DFT results

C11b Pd₂Hf, (001) biaxial strain, ε∥ = +2.4%, ε⊥ = 0 by PET-OMAD-S (machine-learned potential) (remark: without LO-TO splitting) => ω_max(Γ) 178 cm^-1
WVO₅ (No. 51) by PET-OMat-S (machine-learned potential) (remark: without LO-TO splitting) => ω_max(Γ) 806 cm^-1
Ge₃Si (No. 12) by MACE-MPA-0 (machine-learned potential) (remark: without LO-TO splitting) => ω_max(Γ) 409 cm^-1
L12 Sn₃La (No. 221), +2.25% [001] uniaxial strain by DFT-LDA (remark: without LO-TO splitting) => ω_max(Γ) 149 cm^-1
MoCrPb₂O₈ (No. 119) by MACE-MPA-0 (machine-learned potential) (remark: without LO-TO splitting) => ω_max(Γ) 874 cm^-1
B2 PdCu (No. 221), under biaxial strain of +2% in the (001) plane by DFT (PBEsol) (remark: without LO-TO splitting) => ω_max(Γ) 223 cm^-1
NbTaSb₂ (No. 44) by DFT (PBE) (remark: without LO-TO splitting) => ω_max(Γ) 225 cm^-1
BiAuCl₄ (No. 12) by PET-MAD-S 1.6+D3(BJ) (machine-learned potential) (remark: without LO-TO splitting) => ω_max(Γ) 254 cm^-1
ZnSnS3 (P3m1), started as P3m1 by PBE+D3(BJ) (remark: without LO-TO splitting) => ω_max(Γ) 391 cm^-1
wurtzite ZnTe (P63mc) by DFT-LDA (remark: without LO-TO splitting) => ω_max(Γ) 195 cm^-1 [measured: ZnTe (zinc blende, F-43m): highest zone-centre phonon = 177 cm⁻¹ (single crystal, 300 K, off-resonance Raman)]
As₂SeTe₂, two-dimensional crystal by DFT (PBEsol) (remark: without LO-TO splitting) => ω_max(Γ) 227 cm^-1
PbSiP2 (R3m), at 1 GPa by PBE+D3(BJ) (remark: without LO-TO splitting) => ω_max(Γ) 543 cm^-1
SnGeO4 (Cmmm), +1.6% uniaxial strain along [100], other dimensions held by PET-MAD-S 1.6+D3(BJ) (machine-learned potential) (remark: without LO-TO splitting) => ω_max(Γ) 795 cm^-1
Bi₂Mg₂Yb (No. 164), under biaxial strain of +2.4% in the (0001) plane by SevenNet-0 (machine-learned potential) (remark: without LO-TO splitting) => ω_max(Γ) 177 cm^-1
TlF (No. 216) by DFT (PBE) (remark: without LO-TO splitting) => ω_max(Γ) 137 cm^-1
Au₆YLu (No. 166) by MACE-MPA-0 (machine-learned potential) (remark: without LO-TO splitting) => ω_max(Γ) 138 cm^-1
CsHgMoS4 (F-43m) by DFT (PBEsol) (remark: without LO-TO splitting) => ω_max(Γ) 455 cm^-1
AlGaB2P4 (P-42m) by DFT-LDA (remark: without LO-TO splitting) => ω_max(Γ) 684 cm^-1
SiS₂ (No. 14), under biaxial strain of +1.5% in the (100) plane by PET-OMAD-S+D3(BJ) (machine-learned potential) (remark: without LO-TO splitting) => ω_max(Γ) 593 cm^-1 [measured: unstrained SiS2 (bulk chain structure of edge-sharing tetrahedra, Ibam): highest zone-centre phonon = 630 cm⁻¹ (Raman)]
cubic Ag₂O (No. 224) by DFT-LDA (remark: without LO-TO splitting) => ω_max(Γ) 597 cm^-1 [measured: highest zone-centre phonon = 540 cm⁻¹ (powder, 300 K, far-infrared absorption)]
fluorite-type ScH₂ (No. 225) by SevenNet-l3i5 (machine-learned potential) (remark: without LO-TO splitting) => ω_max(Γ) 1387 cm^-1
NbScH₂ (No. 47), (100) biaxial strain, ε∥ = +3.6%, ε⊥ = 0 by PET-MAD-S 1.6 (machine-learned potential) (remark: without LO-TO splitting) => ω_max(Γ) 1440 cm^-1
Rh₂O₃ (No. 167) by DFT (PBEsol) (remark: without LO-TO splitting) => ω_max(Γ) 627 cm^-1
Al₂AsSb (No. 160), applied [0001]–[11̄00] shear of +1.2% by DFT (PBEsol) (remark: without LO-TO splitting) => ω_max(Γ) 356 cm^-1